monoclinic O8 Ti3 Zn2 [C2/m], cadmium-for-zinc substitution, site fraction 1/4 by DFT-HSE06 → calculated widest gap in the density of states around EF 4.163 eV, calculated electronic gap between occupied and empty levels 4.163 eV
monoclinic Mg2 O3 V1 [C2/m], neutral vanadium antisite on the magnesium site, 48-atom supercell by DFT-PBEsol → calculated widest gap in the density of states around EF 0.233 eV, calculated electronic gap between occupied and empty levels 0.233 eV
trigonal Al3 Ca3 Nb1 O14 Si2 [P321], gallium-for-aluminum substitution, site fraction 1/6 by DFT-HSE06 → calculated widest gap in the density of states around EF 5.628 eV, calculated electronic gap between occupied and empty levels 5.628 eV
monoclinic Cl2 O5 Sb4 [P21/c], fluorine-for-chlorine substitution, site fraction 1/8 by DD-RSH-CAM → calculated widest gap in the density of states around EF 4.508 eV, calculated electronic gap between occupied and empty levels 4.508 eV [experiment: undoped Cl2 O5 Sb4 (P21/c): band gap = 3.4 eV (powder, UV-vis absorption edge)]
LiF2H [R-3m] by DFT-HSE06 → calculated widest gap in the density of states around EF 10.72 eV, calculated electronic gap between occupied and empty levels 10.72 eV
orthorhombic Po2 Rb2 Zn1 [Ibam], gallium-for-zinc substitution, site fraction 1/6 by DD-r2SCANH → calculated widest gap in the density of states around EF 1.209 eV, calculated electronic gap between occupied and empty levels 0.916 eV, total magnetic moment per cell 1 Bohr magnetons, largest on-site spin moment 0.178 Bohr magnetons
S4 Sn1 Te1, neutral tellurium monovacancy in a sheet, 36-atom supercell by DFT-HSE06 → calculated widest gap in the density of states around EF 0.919 eV, calculated electronic gap between occupied and empty levels 0.275 eV
monoclinic Ge1 In2 Na2 Se6 [Cc] by TM → calculated widest gap in the density of states around EF 1.626 eV, calculated electronic gap between occupied and empty levels 1.626 eV [experiment: band gap = 2.47 eV (powder, UV-vis-NIR diffuse reflectance)]
davemaoite (calcium metasilicate) [Pm-3m], strontium-for-calcium substitution, x_Sr = 25% by GW (G0W0@HSE06) → calculated widest gap in the density of states around EF 6.702 eV, calculated electronic gap between occupied and empty levels 6.702 eV
beta-yttrium disilicate [C2/m], bismuth-for-yttrium substitution, site fraction 1/6 by DFT-HSE06 → calculated widest gap in the density of states around EF 5.406 eV, calculated electronic gap between occupied and empty levels 5.406 eV
Zn6S4SeTe [Cm] by DFT-PBEsol → calculated widest gap in the density of states around EF 0.947 eV, calculated electronic gap between occupied and empty levels 0.947 eV
monoclinic Ca1 H4 O4 P2 [C2/c] by HISS → calculated widest gap in the density of states around EF 7.842 eV, calculated electronic gap between occupied and empty levels 7.842 eV
Ca1 Cl1 O1, atomically thin sheet by DFT-HSE06 → calculated widest gap in the density of states around EF 5.252 eV, calculated electronic gap between occupied and empty levels 5.252 eV
Be2Hg5Te7 [Cm], neutral Te vacancy (site 1 of 7), 42-atom cell by DFT-HSE06 → calculated widest gap in the density of states around EF 0.526 eV, calculated electronic gap between occupied and empty levels 0.526 eV
rhombohedral F1 K1 O6 Te3 [R-3], neutral potassium monovacancy, 44-atom supercell by DFT-HSE06 (remark: doubtful: the run may have ended in a false, metastable or unconverged electronic or spin state) → calculated widest gap in the density of states around EF 4.355 eV, calculated electronic gap between occupied and empty levels 0.000 eV, total magnetic moment per cell 0.000 Bohr magnetons, largest on-site spin moment 0.000 Bohr magnetons
tetragonal Ga5 In1 P6 [P-4m2], neutral indium antisite on the gallium site (site 3 of 3), 24-atom supercell by HSEsol → calculated widest gap in the density of states around EF 2.012 eV, calculated electronic gap between occupied and empty levels 2.012 eV